Task: estimate the MS-B86bl result for Pd6SiC2 (No. 174).
Answer: formation energy 0.21 eV per atom

Task: estimate the DFT (PBEsol) result for UCdO4 (No. 65) (remark: without LO-TO splitting).
Answer: highest zone-center phonon 706 cm⁻¹

Q: What does DFT (r2SCAN) give for Hg2Pt2Ga (Immm)?
A: The formation energy is -0.23 eV per atom.

Task: estimate the DFT (PBEsol) result for BaPtIrSi2 (I-4m2).
Answer: density of states within about 0.2 eV of the Fermi level 0.419 states/eV per atom, shear modulus (Hill average) 52.07 GPa, Young's modulus (Hill average) 127.7 GPa, elastic constant C11 196.9 GPa, elastic constant C12 82.51 GPa and elastic constant C13 51.13 GPa

Q: What does HSE06+BSE give for GaSCl (No. 160)?
A: The binding energy of the lowest direct exciton is 0.382 eV, the energy of the lowest bright exciton is 3.548 eV and the refractive index at 589 nm with excitons is 2.221.

Q: What does DFT (PBEsol) give for Mg3Al2SiO8 (Cm) (+1% biaxial strain in the (010) plane)?
A: The energy relative to the unstrained cell is 1.502 meV/atom and the mean in-plane stress, positive in tension is 2.680 GPa.

Task: estimate the optB88-vdW result for GaBr2 (Cm) (on the lattice of GaI2).
Answer: calculated smallest direct gap 3.319 eV

Task: estimate the DFT (r2SCAN) result for ordered Mg0.25Zn0.5Hg0.25S0.25Te0.75 (No. 6).
Answer: volume 29.0 Å³ per atom

Task: estimate the DFT (LDA) result for Sc5PSe4 (No. 87) (under uniaxial strain of +1.6% in the [100] direction).
Answer: density of states within about 0.2 eV of the Fermi level 0.521 states/eV per atom

Task: estimate the SCAN result for ordered Mg0.4Hg0.4Zn0.2Se (No. 160).
Answer: calculated smallest direct gap 0.294 eV

Task: estimate the hybrid DFT (HSE06) result for wurtz-stannite MgCu2SiSe4 (under uniaxial strain of -1% in the [010] direction).
Answer: volume 22.2 Å³ per atom
When unstrained MgCu2SiSe4 (Pmn21) is measured, the volume is 21.98 Å³/atom (293 K, diffraction).

Q: What does hybrid DFT (HSE06) give for In7Te (No. 225) ([110] axis strained by +1.5%, remaining dimensions unchanged) (remark: doubtful: the k-mesh, or the interpolation on it, may be too coarse)?
A: The density of states within about 0.2 eV of the Fermi level is 0.393 states/eV per atom, the energy relative to the unstrained cell is 0.548 meV/atom and the uniaxial stress, positive in tension is 0.491 GPa.

Task: estimate the HSE12 result for SrMg3SnN4 (No. 8).
Answer: calculated smallest direct gap 2.418 eV

Q: What does LAK give for Hf4NbMoN6 (No. 38)?
A: The density of states within about 0.4 eV of the Fermi level is 0.287 states/eV per atom.

Q: What does r2SCAN+D3(BJ) give for tribromofluoromethane (CBr3F) (No. 62) (at p = 6 GPa)?
A: The hole mass (harmonic mean over directions) is 1.550 m_e.

Q: What does DFT (PBEsol) give for ordered Sn2.5Si0.5C2 (No. 8)?
A: The volume is 16.9 Å³ per atom.

Task: estimate the DFT (r2SCAN) result for GeSi5 (No. 164) (under uniaxial strain of +1% in the [0001] direction).
Answer: volume 20.7 Å³ per atom

Q: What does PET-MAD-S 1.6 (machine-learned potential) give for ordered In0.125Ga0.375Al0.5N (No. 156)?
A: The volume is 11.4 Å³ per atom.

Task: estimate the DFT (PBEsol) result for Fe4CoZn5 (P4/mmm).
Answer: volume 11.9 Å³ per atom

Task: estimate the DFT (r2SCAN) result for ZnVPO6 (No. 8) (remark: doubtful).
Answer: electron effective mass 2.32 electron masses

Task: estimate the DFT (r2SCAN) result for TiBi2ScO6 (No. 146).
Answer: lowest optical phonon at the zone centre (negative if imaginary) 77.10 cm⁻¹

Q: What does HSE06+BSE give for strontium orthovanadate (Sr3V2O8) (No. 5)?
A: The binding energy of the lowest direct exciton is 1.910 eV, the energy of the lowest bright exciton is 3.890 eV and the refractive index at 589 nm with excitons is 2.001.

Q: What does DFT (r2SCAN) give for Th4N2As2SO (No. 21)?
A: The onset of strong absorption (10 per μm) is 1.553 eV, the reflectance at 589 nm is 35.06 %, the refractive index at 589 nm is 3.725, the extinction coefficient at 589 nm is 0.786, the refractive index at 193 nm is 1.651 and the extinction coefficient at 193 nm is 1.651.

Task: estimate the DFT (r2SCAN) result for Ge3Si2C (P3m1) (-3% uniaxial strain along [0001]).
Answer: volume 17.8 Å³ per atom

Task: estimate the DFT (PBEsol) result for ordered HgSe0.75Te0.25 (No. 160) ((0001) biaxial strain, ε = -2%).
Answer: volume 29.7 Å³ per atom

Task: estimate the DFT (r2SCAN) result for MnBSi (P21/m).
Answer: formation energy -0.23 eV per atom

Task: estimate the hybrid DFT (HSE06) result for Sc2RuPt (No. 225).
Answer: density of states within about 0.2 eV of the Fermi level 0.142 states/eV per atom

Task: estimate the DFT (r2SCAN) result for WNiRu3 (Cm).
Answer: formation energy 0.05 eV per atom

Task: estimate the WC result for BaSr4La4 (No. 139).
Answer: density of states within about 0.2 eV of the Fermi level 1.558 states/eV per atom

Task: estimate the DFT (r2SCAN) result for CrCo2Ge (No. 123).
Answer: density of states within about 0.2 eV of the Fermi level 0.407 states/eV per atom, mean Fermi velocity 3.022 10⁵ m/s, spin polarisation near the Fermi level 88.04 % and largest spin moment on one atom 2.166 μB

Task: estimate the SevenNet-0 (machine-learned potential) result for BaAl (No. 2).
Answer: volume 36.4 Å³ per atom

Q: What does hybrid DFT (HSE06) give for D019 Fe3Ge (P63/mmc)?
A: The formation energy is -0.09 eV per atom.